Computed values

We ran GGA-PBEsol on terbium orthovanadate [I41/amd] and found that its a is 7.146 angstrom, its lattice constant c is 6.262 angstrom, its density is 5.689 g/cm^3, its mean nearest-neighbour distance is 1.811 angstrom and its mean nearest-neighbour (NN) distance of terbium for a coordination number of 8 is 2.365 angstrom. In experiments on it, a = 7.177, c = 6.326 Å (powder).
When the (10-10) facet of wurtzite aluminum monophosphide (13.4 Å film) is calculated with r2SCAN meta-GGA, the ionization energy is 5.9 eV.
When a Li atom occupying a Cu lattice site in Cu2Na [Fd-3m] (1 in 16) is calculated with GGA-PBEsol, the D(E) averaged from about 0.4 eV below to about 0.4 eV above E_F is 0.283 states/eV per atom.
We ran DFT-LDA on a neutral Ni vacancy (next to 1 Hf, 4 Sn and 3 Zr) in Sn2Ni2ZrHf [R3m] (24-atom cell) and found that its computed gap between the highest occupied and lowest unoccupied levels is 0.061 eV and its computed maximum gap around the Fermi energy is 0.223 eV.
When a 2D sheet of WPI [P63mc] (1 layer) is calculated with DFT-LDA (remark: doubtful: it includes the strain energy of another functional's geometry), the heat of formation is 0.1 eV atom⁻¹.
When a neutral N vacancy (next to 6 Zr) in ZrHfN2 [P-3m1] (32-atom cell) is calculated with DFT-LDA, the D(E) averaged from about 0.4 eV below to about 0.4 eV above E_F is 0.292 states/eV per atom.
When the (010) facet of AlGaInAs3 [Imm2] (4.1 Å film) is calculated with HSE06@PBE, the computed E_g is 2.1 eV.
We ran GGA-PBEsol on a neutral Si vacancy (site 1 of 3) in Ge3Si3N8 [Pm] (28-atom cell) and found that its average outward breathing displacement of the defect's nearest neighbours is 0.095 angstrom and its largest displacement magnitude among host-lattice atoms is 0.215 angstrom.
We ran GGA-PBEsol on Sn3SiO8 [Cmmm] and found that its a is 6.532 angstrom, its cell length b is 6.544 angstrom and its lattice constant c is 6.177 angstrom.
When a Pb atom occupying a Nb lattice site in Nb2Ti2CN3 [I4/mmm] (1 in 8) is calculated with PET-MAD-S 1.6 (machine-learned potential), the substitution energy E_sub is 7.1 eV.
We ran r2SCAN meta-GGA on a neutral Li interstitial in LiGe2N3 [Cmc21] (36-atom cell) and found that its largest displacement magnitude among host-lattice atoms is 0.791 angstrom.
We ran r2SCAN+rVV10 on the (10-10) facet of delta′-niobium(III) nitride (7.8 Å film) and found that its E_surf is 2.8 J/m^2.
When MgSiO3 [R3c] is calculated with rigid-ion Morse (force field), the bulk modulus is 208 GPa. Measurements on MgSiO3 (Ca-poor pyroxene) find a bulk modulus of 108 GPa (adiabatic).
We ran GGA-PBEsol on PdCs2I6 [I4/mmm] and found that its computed E_g is 0.5 eV.
When the (110) facet of half-Heusler hafnium nickel stannide (6.5 Å film) is calculated with PW91, the WF is 4.1 eV.
When TaNb3N4 [Imm2] is calculated with SevenNet-0 (machine-learned potential), the G_VRH is 93.84 GPa, the modulus of elasticity (Hill average) is 255.3 GPa, the VRH Poisson's ratio is 0.360, the longitudinal sound speed in the polycrystalline material is 6.631 km/s, the speed of sound (shear waves, polycrystal) is 3.099 km/s and the θ_D^el is 467.7 K.
When Sn3Ge6Se2S4Te3 [Cm] is calculated with GGA-PBE (remark: doubtful), the orientationally averaged effective hole mass (harmonic average) is 0.152 m_0.
When Pb2TeS [R-3m] is calculated with PET-OMAD-S (machine-learned potential), the volume is 29 Å^3/atom.
When neutral N at an interstitial site in PtLi [Pm-3m] (32-atom cell, Pt-rich) is calculated with GGA-PBE, the defect formation enthalpy ΔH_f is 2.0 eV.
We ran MACE-MPA-0 (machine-learned potential) on the (001) surface of rock-salt HfC [Fm-3m] (14.0 Å film) and found that its E_surf is 2.0 J/m^2. As measured, HfC (phase not stated) has a mean surface energy of 1.825 J/m² (1773 K, multiphase equilibrium).
When indium(II) telluride [I4/mcm] is calculated with GGA-PBEsol (remark: doubtful), the single-crystal elastic constant C44 is 18.09 GPa, the VRH Poisson's ratio is 0.244, the longitudinal sound speed in the polycrystalline material is 2.771 km/s, the speed of sound (shear waves, polycrystal) is 1.612 km/s and the θ_D^el is 170.3 K. In experiments on InTe (I4/mcm), the Debye temperature is 169 K (single crystal, calorimetric, T^3 term of the specific heat).
We ran DFT-LDA on a N atom occupying a C lattice site (next to 1 Hf and 3 Si) in HfSiC2 [R3m] (1 in 14) and found that its computed maximum gap around the Fermi energy is 1.236 eV and its computed gap between the highest occupied and lowest unoccupied levels is 0.000 eV.
We ran AM05 on a Pt atom occupying a Ni lattice site in Al2CuNi [P4/mmm] (25% Pt) and found that its D(E) averaged from about 0.4 eV below to about 0.4 eV above E_F is 0.255 states/eV per atom.
We ran PET-OMat-S+D3(BJ) (machine-learned potential) on Si substituting for Ga (site 4 of 4) in Ga4TeSeS2 [P3m1] (1 in 16) and found that its substitution energy E_sub is 1.2 eV.